According to DFT (LDA), Pb2FeTaO6 (P4/mmm) (+2.4% biaxial strain in the (001) plane) (remark: not the ground state) has a near-Fermi-level density of states (DOS, window half-width ≈ 0.2 eV) of 0.345 states/eV per atom, a DOS spin polarization near EF of -55.23 % and a highest spin magnetic moment among all atomic sites of 2.684 μB. Experimentally, unstrained Pb2FeTaO6 (alloy, R3m) has an ordered moment of 3.08 μB (for Fe, 10 K, neutron powder diffraction).
At the DFT-r2SCAN level, TaNbW2C4 (P2/m) (+1% biaxial strain in the (100) plane) shows a longest W–neighbour distance in the first coordination sphere of 2.210 Å and a strain perpendicular to the (100) plane of -0.842 %.